Computed values

compound	space group	case	measured	theory	remark	result
Li2MnO2F	Cc	(010) surface, 8.7 Å film	-	MS2	-	calculated band gap 0.38 eV
ordered W0.5Mo0.5S1.5Te0.5	P3m1	Ga substituting for W (Ga_W) (next to 3 S and 3 Te), 1 in 6	-	PBE+D3(BJ)	-	lattice constant a 3.231 Å; lattice constant c 25.17 Å; mean distance from the doped site to its 6 nearest neighbours 2.715 Å; change in volume per atom 0.905 %
GaMoSi (0001)	P3_212	8.8 Å film	-	RPBE	-	work function 3.98 eV
zinc-blende ZnS (110)	F-43m	11.4 Å film	ionisation energy 7.5 eV ((110) face, photoemission)	PBE+D3(BJ)	-	ionization energy 6.04 eV
CdMg5SSe2Te3	Cm	-	-	PBE	-	mean distance from Cd to its 4 nearest neighbours 2.686 Å; mean distance from Mg to its 4 nearest neighbours 2.706 Å
Cu2SrSb2 (110)	P4/nmm	6.8 Å film	-	r²SCAN	-	surface energy 0.64 J/m²
ordered Al0.5Ga0.5N (11-20)	P3m1	7.9 Å film	-	PBE0@PBE	-	electron affinity 2.85 eV
GaIn2SbAs2	P3m1	Ge substituting for As (Ge_As) (next to 3 Ga and 1 In), 1 in 8	-	LDA	-	density of states within about 0.4 eV of the Fermi level 0.129 states/eV per atom
HfSn3C4	P-43m	neutral O interstitial, 32-atom cell	-	HSE06@PBE	-	calculated widest gap near the Fermi level 2.113 eV; calculated gap between filled and empty levels 2.113 eV
ordered Sn0.5Ge0.5O2 (010)	Cmmm	9.8 Å film	-	WC	-	ionization energy 7.10 eV
α-tantalum (111)	-	6.6 Å film	work function 4 eV (single crystal, (111) face, linear temperature fit extrapolated to 0 K, thermionic emission)	PBEsol	-	work function 3.86 eV
Cu3Ni2 (10-11)	R-3m	4.4 Å film	-	PBE	-	density of states within about 0.2 eV of the Fermi level 0.963 states/eV per atom; spin polarisation near the Fermi level -56.86 %; largest spin moment on one atom 0.561 μB
ordered Mg0.2Hg0.8S	I-4m2	P substituting for S (P_S) (site 2 of 3), 10% P	-	HSE06	-	calculated widest gap near the Fermi level 0.668 eV; calculated gap between filled and empty levels 0.000 eV
GaCoNa2O4	C2/m	-	-	r2SCAN+rVV10	-	formation energy -1.86 eV per atom
ordered CdSe0.5Te0.5	P2	neutral Te-on-Se antisite defect (Te_Se) (site 2 of 2), 24-atom cell, from the pure elements	-	r²SCAN	-	formation energy 0.42 eV
PbSnS2	P4/mmm	-	-	SevenNet-0 (machine-learned potential)	-	volume 26.0 Å³ per atom
Ti3WC4	R-3m	-	-	PBEsol	-	formation energy -0.72 eV per atom
ordered ZnS0.25Se0.5Te0.25 (11-20)	P3m1	6.1 Å film	-	PBEsol	doubtful: it includes the strain energy of another functional's geometry	surface energy 0.40 J/m²
NiCo2VSi2 (010)	P2_1/m	7.1 Å film	-	PBEsol	-	work function 4.87 eV
SnSi2Ge3	Cm	neutral Sn self-interstitial (Sn_i), 36-atom cell, from the pure elements	-	LDA	doubtful: it includes the strain energy of another functional's geometry	formation energy 2.30 eV
Sn2GeSiO8	Cmm2	neutral Li interstitial, 24-atom cell, from the pure elements	-	LDA	doubtful: it includes the strain energy of another functional's geometry	formation energy -1.02 eV
ordered Ge0.5SiSn0.5C (100)	I-4m2	3.5 Å film	-	PBEsol	-	ionization energy 3.83 eV
ordered Mg0.6Zn0.4O	R-3m	Br substituting for O (Br_O) (site 1 of 3), 1 in 20	-	PBE	-	lattice constant a 3.086 Å; lattice constant c 38.04 Å; mean distance from the doped site to its 6 nearest neighbours 2.467 Å; change in volume per atom 6.341 %
ordered ZnSe0.5Te0.5 (11-20)	R3m	8.3 Å film	-	PBE+D3	-	ionization energy 5.35 eV
WSeTe	-	neutral Se-on-Te antisite defect (Se_Te) in a sheet, under +1.2% of biaxial strain in its plane, 36-atom cell	-	r2SCAN+rVV10	doubtful	electron affinity 4.12 eV
ordered In0.2Ga0.8N	R3m	Si substituting for Ga (Si_Ga) (site 2 of 4), 1 in 12	-	PBE	-	lattice constant a 3.275 Å; lattice constant c 40.52 Å; mean distance from the doped site to its 4 nearest neighbours 1.811 Å; change in volume per atom -0.433 %
ordered Ge0.75Sn0.25 (10-10)	P-3m1	7.2 Å film, hydrogen-capped	-	PBE	doubtful: it includes the strain energy of another functional's geometry	surface energy relative to the bulk and H2 molecules 0.328 J/m²
hexagonal nickel selenide (10-10)	P6_3/mmc	9.4 Å film	-	LDA	-	work function 5.26 eV
AlAg	R-3m	-	volume 17.18 Å³/atom (diffraction)	MACE-MPA-0 (machine-learned potential)	-	volume 16.9 Å³ per atom
beta-Sn3N4	P63/m	(0001) surface, 6.9 Å film	-	PBEsol	-	electron affinity 5.05 eV
In2TeS	Pmn21	(100) surface, 8.4 Å film	-	HSE06	-	calculated smallest direct gap 1.520 eV
CuAl	R-3m	-	-	RPBE	-	density of states within about 0.2 eV of the Fermi level 0.308 states/eV per atom; mean Fermi velocity 9.578 10⁵ m/s